HSE06@PBE predicts that ordered Ge₀.₇₅Si₀.₂₅O₂ (#12) (uniaxial [100] strain of +2.25%, laterally clamped) has a calculated direct band gap of 3.913 eV.
r2SCAN gives HfZrGe₂O₈ (#119) a V/N of 11.7 Å³ per atom.
PBE predicts that BaSrTa₂O₆ (barium strontium tantalum oxide) (#38) (with the lattice vectors of BaSrRu₂O₆) has a mean nearest-neighbour distance of 2.146 Å and an average distance from the Ta site to its 6 nearest neighbors of 2.065 Å.
PBEsol gives wurtzite InAs (P63mc) a V/N of 28.2 Å³ per atom. Measurements on InAs (F-43m) find a volume of 27.79 Å³/atom (diffraction).